DFT results

[DFT-PBEsol] WS2, sheet (remark: without LO-TO splitting): highest-frequency Γ mode without LO–TO splitting = 438 cm⁻¹
[MACE-MPA-0 (machine-learned potential)] Li2Ga2SiGe3O12 (space group P1) (remark: without LO-TO splitting): highest-frequency Γ mode without LO–TO splitting = 961 cm⁻¹
[DFT-PBEsol] LaOI (space group P4/nmm) (remark: without LO-TO splitting): highest-frequency Γ mode without LO–TO splitting = 458 cm⁻¹
[rev-vdW-DF2] O₂Ti (space group P3₂21, trigonal) (remark: without LO-TO splitting): highest-frequency Γ mode without LO–TO splitting = 911 cm⁻¹; vs experimental value: O2Ti (rutile, P42/mnm): highest zone-centre phonon 826 cm⁻¹ (B2g, highest Raman-active mode)
[revPBE] NiCo2S4 (space group C2/m) (remark: without LO-TO splitting): highest-frequency Γ mode without LO–TO splitting = 370 cm⁻¹; vs experimental value: NiCo2S4 (Fd-3m): highest zone-centre phonon 373 cm⁻¹ (nanostructure, Raman in argon)
[DFT-r2SCAN] Mg3SbBi (space group P3m1), +0.8% biaxial strain in the (0001) plane (remark: without LO-TO splitting): highest-frequency Γ mode without LO–TO splitting = 244 cm⁻¹
[SevenNet-l3i5 (machine-learned potential)] Al₂Nb (space group P6/mmm, hexagonal) (remark: without LO-TO splitting): highest-frequency Γ mode without LO–TO splitting = 380 cm⁻¹
[DFT-PBEsol] anti-CdCl2-type Cs2O (space group R-3m), +2% biaxial strain in the (0001) plane (remark: without LO-TO splitting): highest-frequency Γ mode without LO–TO splitting = 273 cm⁻¹